[GGA-PBE] Al1 As3 Ga1 In1, slab model of the (010) surface, about 10 Å thick ({100} on the underlying tetragonal axes): CBM depth below vacuum = 4.1 eV
[r2SCAN+rVV10] molybdenum(VI) oxide-II, point defect N_O (site 2 of 3), 1 in 24: unit cell dimension a = 3.886 Å, cell parameter along the b axis = 3.690 Å, length of lattice vector c = 7.107 Å, average bond length at the dopant site (2 nearest neighbors) = 1.990 Å, relative change in volume per atom = 0.361 %
[WC] PtAuSn8 in C222, (100) surface, 12.9 Å film (remark: doubtful: it includes the strain energy of another functional's geometry): surface formation energy = 0.8 J/m2
[r2SCAN+rVV10] WMoSe4 in Pmmn, sheet, 1 layer: calculated minimum vertical band gap = 1.644 eV; vs lab value: bulk WMoSe4 (alloy, P63/mmc): smallest direct gap = 1.56 eV (optical absorption at room temperature)
[DFT-LDA] CdI2-type magnesium iodide, two-dimensional (2D) nanosheet, 1 layer: CBM depth below vacuum = 2.7 eV
[PET-MAD-S 1.6 (machine-learned potential)] ordered Ga₀.₅Al₀.₅N(112̄0) in #156, 4.8 Å film: surface formation energy = 2.2 J/m2
[PBEsol+SOC] NbP in P-6m2, (11-20) surface, 6.6 Å film: calculated electronic band gap = 0.0 eV; vs lab value: bulk NbP (non-centrosymmetric tetragonal, I41md): band gap = 0 eV (metallic, no gap)
[HSE] ordered GeS₀.₅Te₀.₅(010) in #8, 11.9 Å film: CBM depth below vacuum = 3.9 eV
[PBE0@PBE] ordered AgIn₀.₅Ga₀.₅O₂ in #10, point defect In_Ga[0], 32-atom cell (remark: doubtful): calculated largest gap near EF = 2.334 eV, calculated occupied-unoccupied gap = 2.334 eV
[GGA-PBEsol] beta-tin Si in I41/amd, (001) surface, 4.6 Å film: surface formation energy = 1.1 J/m2; vs lab value: Si (Fd-3m): surface energy = 1.23 J/m² ({111} implied)
[DFT-LDA] lanthanum yttrium oxide(112̄0) in #156, 7.6 Å film: VBM depth below vacuum = 4.4 eV
[MACE-MPA-0 (machine-learned potential)] Ag3 Cu1 I4 in #215: formation enthalpy = -0.4 eV per atom
[GGA-PBEsol] Ni2 S2 Tl1(101) in #139, 10.7 Å film: mean NN distance = 2.320 Å, slab thickness d between the centres of the outermost atoms = 9.821 Å, minimum interatomic distance = 2.083 Å
[DFT-LDA] ordered GaTe₀.₅Se₀.₂₅S₀.₂₅ in #156, point defect V_Te[0] (site 1 of 2), 32-atom cell, from the pure elements (remark: doubtful: it includes the strain energy of another functional's geometry): formation energy = 2.3 eV
[PET-OMat-S (machine-learned potential)] Rb4PCl in Pmn21: minimum optical phonon frequency ω_min at the Γ point (imaginary modes negative) = 29.09 cm-1
[PBE+D3(BJ)] VS2 in P-3m1: unit cell dimension a = 3.139 Å, length of lattice vector c = 5.608 Å, density ρ = 3.994 g/cm³, mean NN distance = 2.331 Å, mean interlayer distance = 5.608 Å; vs lab value: a = 3.221, c = 5.755 Å (octahedral coordination)